At the r2SCAN level, half-Heusler ZrIrSb shows a calculated direct gap E<sub>g</sub>^dir of 2.05 eV. Experimentally, it has a smallest direct gap of 1.9 eV (powder, diffuse reflectance).

At the HSE06 level, PbHfO<sub>3</sub> (lead hafnium oxide) in R3m shows a calculated direct gap E<sub>g</sub>^dir of 4.13 eV. Experimentally, PbHfO3 (perovskite, Pbam) has a band gap of 3.4 eV (optical measurement).

According to PBEsol, Li<sub>2</sub>CaSiO<sub>4</sub> (lithium calcium orthosilicate) in Pc has a calculated direct gap E<sub>g</sub>^dir of 4.65 eV.

According to r2SCAN, Tl<sub>3</sub>PO<sub>4</sub> (thallium(I) orthophosphate) in P6<sub>3</sub> has a calculated direct gap E<sub>g</sub>^dir of 3.17 eV.